1. orthorhombic CsCu₂Br₃ (Cmcm), at 1 GPa: DFT (PBEsol) (remark: without LO-TO splitting) highest zone-center phonon 201 cm⁻¹
2. Mn2SbPb (P-6m2): PET-OMat-S (machine-learned potential) formation energy 0.2 eV per atom
3. LaScO3 (P3m1): MS2 theoretical smallest direct gap 4.152 eV; vs experiment: LaScO3 (Pnma): band gap = 6.0 eV (onset of optical conductivity)
4. trigonal In₄GaAlN₆ (P3m1), uniaxial strain ε = +1% along [11-20]: PET-OMat-S (machine-learned potential) energy relative to the unstrained cell 0.806 meV/atom, uniaxial stress, positive in tension 1.752 GPa
5. Ta2VP3 (P-6): vdW-DF-cx volume 17 Å³ per atom
6. orthorhombic sodium nitrite (Imm2), +1.6% [001] uniaxial strain, lateral dimensions fixed: HSE06@PBE theoretical band gap 4.4 eV; vs experiment: unstrained NaNO2 (Imm2): optical gap = 3.14 eV (293.15 K, optical absorption edge)
7. Hf₂TiS₆, two-dimensional (2D) nanosheet, strained +1% along both in-plane axes: hybrid DFT (HSE06) theoretical smallest direct gap 1.521 eV
8. orthorhombic SrHg (Cmcm): DFT (PBEsol) density of states within about 0.2 eV of the Fermi level 0.936 states/eV per atom, mean Fermi velocity 3.530 10⁵ m/s
9. rhombohedral Ti₂Si₃C₅ (R3m), -1.2% (0001) biaxial strain: DFT (r2SCAN) energy relative to the unstrained cell 4.806 meV/atom, mean in-plane stress, positive in tension -5.606 GPa
10. tetragonal Pb₂NbSnO₆ (I4mm): DFT (LDA) (remark: doubtful: it includes the strain energy of another functional's geometry) formation energy -2.0 eV per atom
11. trigonal SnPtTe₄ (P-3m1): WC density of states within about 0.2 eV of the Fermi level 0.463 states/eV per atom
12. orthorhombic KH₂OCl (Cmcm): DFT (PBEsol) formation energy -1.4 eV per atom
13. monoclinic Ta₂Nb₂V₂C₅N (Pm): DFT (PBEsol) density of states within about 0.4 eV of the Fermi level 0.473 states/eV per atom
14. orthorhombic FeIn₂ (Fmmm): MACE-MPA-0 (machine-learned potential) highest zone-centre vibration of the computed cell 191.4 cm⁻¹
15. Li2SrSiO4 (P3121), at 10 GPa: DFT (PBE) theoretical band gap 5.2 eV
16. orthorhombic Hf₃P₂Se₂S (Amm2): DFT (PBE) density of states within about 0.2 eV of the Fermi level 0.162 states/eV per atom